Computed values

GGA-PBEsol gives rock-salt YAs (under biaxial strain of -4.5% in the (001) plane) a phonon-limited basal-plane resistivity at 300 K of 14.60 uOhm cm, a c-axis resistivity due to electron-phonon scattering at 300 K of 20.46 uOhm cm, a λ_ep of 0.119 and an electronic mean free path ℓ at 300 K of 30.14 nm.

r²SCAN predicts that tetragonal TiRu₂Al in P4/mmm has a phonon-limited basal-plane resistivity at 300 K of 12.62 uOhm cm, a c-axis resistivity due to electron-phonon scattering at 300 K of 7.821 uOhm cm, a λ_ep of 0.280 and an electronic mean free path ℓ at 300 K of 10.86 nm.

In the lab, unstrained ScAs (Fm-3m) shows a resistivity of 219 μΩ cm (powder, 300 K, four-lead). r²SCAN predicts that rock-salt ScAs in Fm-3m (under biaxial strain of -2% in the (001) plane) has a phonon-limited basal-plane resistivity at 300 K of 14.26 uOhm cm, a c-axis resistivity due to electron-phonon scattering at 300 K of 16.91 uOhm cm, a λ_ep of 0.101 and an electronic mean free path ℓ at 300 K of 32.90 nm.

GGA-PBEsol predicts that hexagonal VNb₃N₄ in P-6m2 (constrained to the VW₃N₄ lattice) (remark: doubtful) has a phonon-limited basal-plane resistivity at 300 K of 24.83 uOhm cm, a c-axis resistivity due to electron-phonon scattering at 300 K of 35.86 uOhm cm, a λ_ep of 0.104 and an electronic mean free path ℓ at 300 K of 22.45 nm.

r²SCAN predicts that tetragonal RhPtRuAl₃ in P4mm has a phonon-limited basal-plane resistivity at 300 K of 9.014 uOhm cm, a c-axis resistivity due to electron-phonon scattering at 300 K of 7.026 uOhm cm, a λ_ep of 0.236 and an electronic mean free path ℓ at 300 K of 41.33 nm.

In experiments on unstrained ZrN (Fm-3m), the resistivity is 14 μΩ cm (ceramic, 293 K, sintered body), the resistivity is 20 μΩ cm (ceramic) and the electron–phonon coupling constant is 0.627 (by McMillan's formula from the critical temperature). r²SCAN gives rock-salt ZrN in Fm-3m (under biaxial strain of +2.4% in the (001) plane) a phonon-limited basal-plane resistivity at 300 K of 21.06 uOhm cm, a c-axis resistivity due to electron-phonon scattering at 300 K of 14.48 uOhm cm, a λ_ep of 0.999 and an electronic mean free path ℓ at 300 K of 3.883 nm.

As measured, unstrained NiSi2 (Fm-3m) has a resistivity of 50 μΩ cm (295 K) and a resistivity of 50 μΩ cm. GGA-PBEsol predicts that cubic NiSi₂ in Fm-3m (-0.75% strain applied along the [001] axis) has a phonon-limited basal-plane resistivity at 300 K of 10.99 uOhm cm, a c-axis resistivity due to electron-phonon scattering at 300 K of 11.41 uOhm cm, a λ_ep of 0.272 and an electronic mean free path ℓ at 300 K of 13.30 nm.

GGA-PBEsol gives trigonal RuAgRh₂ in P3m1 (constrained to the RuAgCu₂ lattice) a phonon-limited basal-plane resistivity at 300 K of 11.24 uOhm cm, a c-axis resistivity due to electron-phonon scattering at 300 K of 20.90 uOhm cm, a λ_ep of 0.419 and an electronic mean free path ℓ at 300 K of 5.265 nm.

r²SCAN gives HfZrC2 in P4/mmm (1 + 1 superlattice) a phonon-limited basal-plane resistivity at 300 K of 16.79 uOhm cm, a c-axis resistivity due to electron-phonon scattering at 300 K of 15.37 uOhm cm, a λ_ep of 0.183 and an electronic mean free path ℓ at 300 K of 23.17 nm.

r²SCAN predicts that α-TiAu has a phonon-limited basal-plane resistivity at 300 K of 12.86 uOhm cm, a c-axis resistivity due to electron-phonon scattering at 300 K of 32.80 uOhm cm, a λ_ep of 0.248 and an electronic mean free path ℓ at 300 K of 8.925 nm.

r²SCAN gives NiAs-type VP in P63/mmc a phonon-limited basal-plane resistivity at 300 K of 35.76 uOhm cm, a c-axis resistivity due to electron-phonon scattering at 300 K of 21.57 uOhm cm and an electronic mean free path ℓ at 300 K of 5.442 nm.

GGA-PBEsol predicts that B11 ZrAg in P4/nmm (under 6 GPa) has a phonon-limited basal-plane resistivity at 300 K of 12.62 uOhm cm, a c-axis resistivity due to electron-phonon scattering at 300 K of 13.91 uOhm cm, a λ_ep of 0.260 and an electronic mean free path ℓ at 300 K of 10.03 nm.

Measurements on unstrained Cu (Fm-3m) find a resistivity of 1.72 μΩ cm (OFHC copper) and an electron–phonon coupling constant of 0.08 (femtosecond pump-probe reflectivity). Measurements on unstrained Cu (fcc, Fm-3m) find a resistivity of 1.7 μΩ cm (bulk). GGA-PBEsol predicts that cubic Cu in Fm-3m (under biaxial strain of -0.8% in the (001) plane) has a phonon-limited basal-plane resistivity at 300 K of 1.656 uOhm cm, a c-axis resistivity due to electron-phonon scattering at 300 K of 1.651 uOhm cm, a λ_ep of 0.117 and an electronic mean free path ℓ at 300 K of 40.66 nm.

GGA-PBEsol predicts that tetragonal AgAl₃ in I4/mmm has a phonon-limited basal-plane resistivity at 300 K of 6.200 uOhm cm, a c-axis resistivity due to electron-phonon scattering at 300 K of 6.799 uOhm cm, a λ_ep of 0.539 and an electronic mean free path ℓ at 300 K of 10.96 nm.

In the lab, Al (Fm-3m) shows a resistivity of 2.655 μΩ cm (293 K, 99.96% pure) and a resistivity of 2.65 μΩ cm (bulk metal). In the lab, Al (phase not stated) shows an electron–phonon coupling constant of 0.38 (by McMillan's formula, from Tc and Debye temperature, mu* = 0.1). GGA-PBEsol gives hexagonal close-packed Al a phonon-limited basal-plane resistivity at 300 K of 2.821 uOhm cm, a c-axis resistivity due to electron-phonon scattering at 300 K of 2.433 uOhm cm, a λ_ep of 0.475 and an electronic mean free path ℓ at 300 K of 18.49 nm.

As measured, Os (P63/mmc) at ambient pressure has an electron–phonon coupling constant of 0.4. As measured, Os (hcp, P63/mmc) at ambient pressure has a resistivity of 9.5 μΩ cm (273 K). As measured, Os (hexagonal, P63/mmc) at ambient pressure has a resistivity of 9.5 μΩ cm (298 K). GGA-PBEsol predicts that hcp Os (under 4.5 GPa) has a phonon-limited basal-plane resistivity at 300 K of 7.622 uOhm cm, a c-axis resistivity due to electron-phonon scattering at 300 K of 5.123 uOhm cm, a λ_ep of 0.401 and an electronic mean free path ℓ at 300 K of 9.084 nm.